First-principles data

crystal; space group; case; lab value; functional; result
W2CoRu5; I4/mmm, No. 139; -; -; DFT-r2SCAN; "density 14.15 g cm⁻³; mean NN distance 2.683 Å; lattice parameter along the a axis 5.372 Å; c 7.581 Å; average distance between W and its 12 nearest neighbours 2.684 Å"
VMoSb4; Cm, No. 8; -; -; PET-OMAD-S (machine-learned potential); minimum optical phonon frequency ω_min at the Γ point (imaginary modes negative) 97.79 cm^-1
TiMo3; Immm, No. 71; -; -; DFT-r2SCAN; room-temperature resistivity 9 μΩ cm
K3AgC4N4; R3c, No. 161; -; -; r2SCAN+D3(BJ)-ATM; calculated energy band gap 4.8 eV
CsKLi4LaAcAs4; Cm, No. 8; -; -; DFT-r2SCAN; "one-third of the trace of the high-frequency dielectric tensor 7.595; n_∞ (orientational average) 2.756"
RbClF; I4/mmm, No. 139; -; -; MS-PBEl; volume per atom 27 A^3/atom
In4AuCu; I422; -; -; DFT-HSE06; minimum optical phonon frequency ω_min at the Γ point (imaginary modes negative) 58.12 cm^-1
B1 YN; -; under uniaxial strain of +1.5% in the [001] direction; unstrained YN (Fm-3m): band gap = 1.5 eV; TM; calculated energy band gap 0.2 eV
LaScO3; R-3, No. 148; keeping the LaLuO3 lattice; unstrained LaScO3 (Pnma): band gap = 6.0 eV (onset of optical conductivity); optPBE-vdW; calculated direct gap E_g,dir 4.021 eV
SrYAl4; F-43m, No. 216; -0.5% isotropic strain within the (110) plane; -; DFT (LDA); volume per atom 20 A^3/atom
ordered Si0.5Sn0.5; P-6m2, No. 187; -0.8% isotropic strain within the (0001) plane; -; MACE-MPA-0 (machine-learned potential); "strain energy E_s 1.299 meV/atom; average in-plane stress (tensile positive) -0.952 GPa"
Mo3AsP2; R32, No. 155; -; -; PET-OMAD-S (machine-learned potential); "G_VRH 104.0 GPa; Young's modulus (Voigt–Reuss–Hill average) 267.3 GPa; frequency of the highest optical mode at Γ in the computed cell 375.7 cm^-1; ΔE_mix vs. P-6m2 MoP and P-6m2 MoAs 18.88 meV/atom; Poisson's ratio (Hill) 0.285; longitudinal sound speed in the polycrystalline material 6.563 km/s"
IrCu2Al3; Cmmm, No. 65; -; -; DFT-PBEsol; bulk modulus B_0 168 GPa
In2CN2O2; P63/mmc, No. 194; -; -; revTPSS; electron effective mass m* 0.40 mₑ
ZrZnAl2; P4/mmm; at 1.5 GPa; -; LDA (VWN); "density of states within about 0.2 eV of the Fermi energy 0.244 states/eV per atom; Fermi-surface average of v_F 8.322 10⁵ m/s"
Ti2MoNi; Fm-3m, No. 225; -; -; PET-OMat-S (machine-learned potential); formation energy from the elements -0.3 eV atom⁻¹